Simulation summary

formula; symmetry; system; method; result; lab value
IrRu; P6̄m2; (0001)-plane biaxial strain: -3%, cell clamped out of plane; rev-vdW-DF2; calculated band gap 0.00 eV; -
NiCoSi₄; P4/mmm; (001) in-plane biaxial strain of -4.5%; GGA-PBEsol; volume 12.2 Å³ per atom; -
MoTe2; P21/m; +1% biaxial strain in the (001) plane; DFT-LDA; volume 24.9 Å³ per atom; unstrained MoTe2 (P63/mmc): volume 24.96 Å³/atom (diffraction)
Nb₃Ta₂C₅; Immm; uniaxial strain ε = -0.75% along [100]; GGA-PBEsol; "density of states within about 0.2 eV of the Fermi level 0.329 states/eV per atom; energy relative to the unstrained cell 1.071 meV/atom; uniaxial stress, positive in tension -3.973 GPa"; -
Al₂YScO₆; P3̄m1; -; optB88-vdW; formation energy -3.59 eV per atom; -
Ru₃LuB₂; P6/mmm; (0001) in-plane biaxial strain of +1.5%; PET-OMat-S (machine-learned potential); "energy relative to the unstrained cell 7.415 meV/atom; mean in-plane stress, positive in tension 5.993 GPa"; -
Co₂Mn; Fd3̄m; -; DFT-LDA; formation energy 0.25 eV per atom; -
TaNbN2; P2/m; -; DFT-LDA; formation energy -1.37 eV per atom; -